Computed values

vdW-DF3-opt2 predicts that CdBiP (space group I212121) has a near-Fermi-level density of states (DOS, window half-width ≈ 0.2 eV) of 0.052 states/eV per atom.
DFT (PBEsol) predicts that HfTi2N2 (space group Immm, no. 71) (P = 2.5 GPa) has a computed VBM–CBM gap of 0.00 eV.
r2SCAN+SOC gives Cu2CaSiS3Se (space group Cm) an average volume per atom of 20.4 Å³/atom.
r2SCAN meta-GGA gives ordered Ge0.5Si2.5C (space group R3m, no. 160) a frequency of the lowest Γ-point optical mode (negative values denote imaginary frequencies) of 85.01 cm⁻¹.
DFT (PBEsol) predicts that InS (space group Pnnm) (-4.5% biaxial strain in the (010) plane) (remark: doubtful: it relaxed to a cell whose proportions differ from the given one's by over 8%) has a strain energy Es of 18.00 meV/atom and an avg. in-plane stress (+ = tension) of -2.793 GPa.
DFT-LDA gives ordered Ge0.1Si0.9 (space group Imm2, no. 44) a computed VBM–CBM gap of 0.38 eV.
MS2 predicts that Sr2ScAgO4 (space group P4/mmm) has a computed Eg (direct) of 2.244 eV.
AM05 gives Ge13C (space group I-4m2, no. 119) (-1% (001) biaxial strain) a near-Fermi-level density of states (DOS, window half-width ≈ 0.4 eV) of 0.081 states/eV per atom.
r2SCAN meta-GGA predicts that Mg6Ga2N (space group Fm-3m, no. 225) has a crystal density of 3.151 g/cm³, an average nearest-neighbor distance of 2.317 Å, an a-axis length of 8.577 Å and a mean Ga–neighbor distance (12 nearest neighbors) of 3.032 Å.
HSE06 hybrid DFT predicts that In2O3 (space group P63/mmc) (at 6 GPa) has a relative change in volume ΔV/V0 of -3.310 %.
PET-OMat-S (machine-learned potential) gives ZrCoNiGa (space group Imm2, no. 44) an average volume per atom of 14.1 Å³/atom.
r2SCAN meta-GGA gives Cs2Sr2PBi (space group P4mm, no. 99) (+1.5% (100) biaxial strain) a strain energy Es of 2.305 meV/atom and an avg. in-plane stress (+ = tension) of 0.539 GPa.
PET-OMAD-S (machine-learned potential) predicts that CdGa4P4S (space group R3m, no. 160) has an average volume per atom of 20.9 Å³/atom.
PBEsol+DMFT gives BaRh2Ga (space group R-3m, no. 166) a computed VBM–CBM gap of 0.00 eV.
EAM (force field) predicts that Ti2W (space group I4/mmm, no. 139) (remark: without LO-TO splitting) has an ω_max(Γ) of 277 cm⁻¹.
HSE06 hybrid DFT predicts that Cs2Sb2STe3 (space group P1) (remark: doubtful: it includes the strain energy of another functional's geometry) has a heat of formation of -0.63 eV atom⁻¹.
HSEsol predicts that Sr2ScRuO6 (space group Fm-3m, no. 225) (remark: not the ground state) has an average volume per atom of 12.3 Å³/atom.
HSE06 hybrid DFT predicts that Y2ZrZn3 (space group C2/m, no. 12) has a computed VBM–CBM gap of 0.00 eV.
In experiments on In0.5Ga0.5N (alloy, wurtzite, P63mc), the band gap is 1.75 eV (film, 295 K, optical absorption). r2SCAN+D4 predicts that InGaN2 (space group Cm) has a computed Eg (direct) of 0.855 eV.
HISS predicts that Ti6Zn2C (space group P4/mmm, no. 123) has an average volume per atom of 14.9 Å³/atom.
Measurements on BN (hexagonal (layered), P63/mmc) find a smallest direct gap of 6.42 eV (film, 300 K, photocurrent excitation spectroscopy). GFN1-xTB (tight binding) gives BN (space group Fmm2, no. 42) (+2.25% shear, axes [001] and [100]) a computed Eg (direct) of 3.854 eV.
MACE-MPA-0 (machine-learned potential) predicts that Mg2Pb2SnS5 (space group R3m, no. 160) (uniaxially strained by -2.4% along [0001]) (remark: without LO-TO splitting) has an ω_max(Γ) of 290 cm⁻¹.
r2SCAN meta-GGA predicts that Sr6S5Se (space group C2/m, no. 12) has a directionally averaged hole effective mass (harmonic mean) of 0.552 mₑ.
HSE06 hybrid DFT predicts that Y2Ga2AlBAs6 (space group C2, no. 5) has a computed VBM–CBM gap of 1.32 eV.
PET-OMAD-S (machine-learned potential) predicts that ordered Hf0.5Zr1.5Ag (space group P4mm, no. 99) has a bulk modulus of 102 GPa.
DFT (PBEsol) predicts that CsGeAs (space group P3m1, no. 156) has a C33 of 49.07 GPa, a C44 of 23.72 GPa, a VRH Poisson's ratio of 0.263, a speed of sound (longitudinal, polycrystalline) of 3.336 km s⁻¹, a transverse sound velocity vt of the polycrystalline aggregate of 1.891 km s⁻¹ and a Debye temperature from elastic constants of 201.3 K.
DFT (PBEsol) gives Ta3VPd4 (space group I4mm, no. 107) a speed of sound (longitudinal, polycrystalline) of 4.610 km s⁻¹, a transverse sound velocity vt of the polycrystalline aggregate of 1.946 km s⁻¹ and a Debye temperature from elastic constants of 262.2 K.
HSE06 hybrid DFT predicts that Mn2Al3In (space group Fmmm) has a computed VBM–CBM gap of 0.00 eV.
BEEF-vdW gives BeInAlSe4 (space group I-4, no. 82) a frequency of the lowest Γ-point optical mode (negative values denote imaginary frequencies) of 78.60 cm⁻¹.
r2SCAN meta-GGA predicts that TaNb2Mo5 (space group I4/mmm, no. 139) (-1.5% (001) biaxial strain) has an a-axis length of 4.459 Å, a length of lattice vector c of 12.95 Å, a crystal density of 10.91 g/cm³, an average nearest-neighbor distance of 2.749 Å, a shortest Ta nearest-neighbour distance of 2.746 Å and a longest Ta bond length in the first coordination shell of 2.746 Å.
PET-OMAD-S (machine-learned potential) predicts that ordered YAs0.75Sb0.25 (space group Cmmm, no. 65) (remark: without LO-TO splitting) has an ω_max(Γ) of 205 cm⁻¹.
BEEF-vdW predicts that rock-salt SnSe (space group Fm-3m) (+2.4% uniaxial strain along [110]) has a strain energy Es of 2.746 meV/atom and a σ (uniaxial, tension positive) of 1.272 GPa.